Simulation summary

BST50 (BaSrTi₂O₆) (space group #225), uniaxially strained by +1% along [110] / DFT (PBE) / CBM effective mass 0.60 m0
BaHgPb (space group #12), ε_biax = +1.5% in the (001) plane / DFT (r2SCAN) / mean atomic volume 34.2 Å^3/atom
ordered W₀.₅Mo₀.₅N (space group #164) / DFT (PBE) / mean density of states in a window of roughly ±0.2 eV centred on EF 0.450 states/eV per atom / ⟨vF⟩ 7.234 10⁵ m/s
gold (Au) (space group #225) / DFT (PBEsol) / elastic stiffness c44 35.52 GPa / polycrystalline Poisson's ratio ν (Hill average) 0.435 / longitudinal sound speed in the polycrystalline material 3.290 km s⁻¹ / S-wave velocity of the polycrystalline material 1.116 km s⁻¹ / Debye characteristic temperature from elastic data 147.0 K; vs expt.: C44 42 GPa (fcc), Poisson's ratio 0.42 (fcc, as drawn), longitudinal speed of sound 3240 m/s (293 K, hard drawn), transverse speed of sound 1200 m/s (293 K, hard-drawn), Debye temperature 165 K (low-temperature value)
MgCuO2 (space group P-6m2) / PET-OMat-S (machine-learned potential) (remark: without LO-TO splitting) / highest phonon wavenumber at q = 0 (without LO–TO splitting) 546 cm^-1
Al₄CoIr (space group #65), ε = +1.5% along [100], all other strain components zero / MACE-MPA-0 (machine-learned potential) / strain-induced change in total energy 3.529 meV/atom / uniaxial stress σ (positive in tension) 4.623 GPa
MoSe₃TeZr (space group #156), ε_biax = -0.8% in the (0001) plane / DFT (LDA) / mean density of states in a window of roughly ±0.2 eV centred on EF 0.436 states/eV per atom
HO₃Ta (space group #148) / DFT (PBE) / crystal density 6.179 g cm⁻³ / mean nearest-neighbour distance 1.638 Å / lattice parameter a 4.979 Å / lattice parameter c 17.27 Å / mean H-site bond distance (CN = 6) 2.053 Å
ordered Al₀.₅Ga₀.₅As (space group #115) / DFT (PBEsol) (remark: without LO-TO splitting) / highest phonon wavenumber at q = 0 (without LO–TO splitting) 385 cm^-1
BiCs₂CuF₆ (space group #123) / SevenNet-0 (machine-learned potential) / compression modulus 23 GPa
GeSc₂SeTe₃ (space group #44), (100) plane strained biaxially by +4.5%, remaining dimensions unchanged / DFT (PBE) / CBM effective mass 0.52 m0
HfO₈Si₃ (space group #21) / DFT (r2SCAN) / mean atomic volume 9.8 Å^3/atom
B3 magnesium oxide, at the lattice parameters of ZnO / DFT (LDA) / G_VRH 46.40 GPa / Hill-averaged Young's modulus 125.3 GPa / elastic stiffness c11 164.4 GPa / elastic stiffness c12 127.0 GPa / elastic stiffness c44 83.83 GPa; vs expt.: unstrained MgO (Fm-3m): Young's modulus 332 GPa (polycrystal); unstrained MgO (cubic, Fm-3m): shear modulus 128 GPa (polycrystal, 293 K)
Au₂BrF (space group #109) / PBE+D3(BJ) / crystal density 9.233 g cm⁻³ / mean nearest-neighbour distance 2.191 Å / lattice parameter a 6.678 Å / lattice parameter c 7.950 Å / mean F-site bond distance (CN = 2) 2.115 Å
NiPd₂PtSi₄ (space group #6) / PET-OMat-S (machine-learned potential) / mean atomic volume 14.4 Å^3/atom
AlGa₂InO₆ (space group #8) / HSE06@PBE / computed minimum direct band gap 4.075 eV
MgO₇Zn₆ (space group #8), ε_biax = +1.5% in the (001) plane / DFT (PBE) / lattice parameter a 11.01 Å / cell parameter along the b axis 3.325 Å / lattice parameter c 9.586 Å / crystal density 5.021 g cm⁻³ / mean nearest-neighbour distance 2.004 Å / smallest first-neighbour distance of oxygen 1.990 Å
Al₂RhRu (space group #6) / rSCAN / computed energy gap 0.00 eV
ordered Sc₀.₈₇₅Al₀.₁₂₅N (space group #12) / MACE-MPA-0 (machine-learned potential) (remark: without LO-TO splitting) / highest phonon wavenumber at q = 0 (without LO–TO splitting) 652 cm^-1
ordered MoSe₁.₅Te₀.₅ (space group #156) / DFT (r2SCAN) (remark: doubtful: it includes the strain energy of another functional's geometry) / heat of formation -0.59 eV per atom
AsGaIn₃Sb₃ (space group #25), +3.6% shear, axes [100] and [010] / DFT (PBE) / strain-induced change in total energy 1.918 meV/atom / stress in shear 0.530 GPa
BiLi₆P (space group #187), ε_biax = -1.5% in the (0001) plane / PBE0 / computed minimum direct band gap 2.307 eV
titanium orthosilicate (TiSiO₄) (space group #12), ε = +3% along [010], all other strain components zero / DFT (r2SCAN) / directionally averaged hole effective mass (harmonic mean) 2.004 m0 / strain-induced change in total energy 9.860 meV/atom / uniaxial stress σ (positive in tension) 10.69 GPa
O₉Sr₃Ti₂Zr (space group #164), uniaxially strained by -1.5% along [0001] / DFT (LDA) / computed energy gap 2.11 eV
Co₅RuTaTi (space group #25), (100) plane strained biaxially by +2%, remaining dimensions unchanged / DFT (r2SCAN) / mean nearest-neighbour distance 2.559 Å / smallest first-neighbour distance of titanium 2.540 Å / largest Ti–ligand distance in the first coordination shell 2.627 Å
scrutinyite (lead dioxide), (100) plane strained biaxially by +2%, remaining dimensions unchanged / DFT (LDA) (remark: doubtful: it relaxed to a cell whose proportions differ from the given one's by over 8%; without LO-TO splitting) / highest phonon wavenumber at q = 0 (without LO–TO splitting) 575 cm^-1; vs expt.: unstrained PbO2 (P42/mnm): highest zone-centre phonon 653 cm⁻¹ (Raman)
alpha-LiGaO2 (space group R-3m), -1% uniaxial strain along [0001] / PET-OMat-S (machine-learned potential) (remark: without LO-TO splitting) / highest phonon wavenumber at q = 0 (without LO–TO splitting) 561 cm^-1
indium tantalate (InTaO₄) (space group #65), ε_biax = +2% in the (100) plane / PBE0@PBE / computed minimum direct band gap 4.984 eV
hexagonal zinc selenide, ε_biax = -1.5% in the (0001) plane / DFT (PBE) / CBM effective mass 0.10 m0; vs expt.: unstrained ZnSe (F-43m): electron mass 0.142 m_e (from low-temperature measurements)
Co₃GeSi₂Ti₃ (space group #174) / rVV10 / mean density of states in a window of roughly ±0.2 eV centred on EF 0.841 states/eV per atom
BrMn₂P (space group #156) / rev-vdW-DF2 (remark: doubtful) / mean density of states in a window of roughly ±0.2 eV centred on EF 0.526 states/eV per atom / spin polarization near the Fermi level -44.21 %
HfIn₂MgO₆ (space group #164), uniaxially strained by +1.5% along [112̄0] / DFT (PBEsol) / computed minimum direct band gap 1.470 eV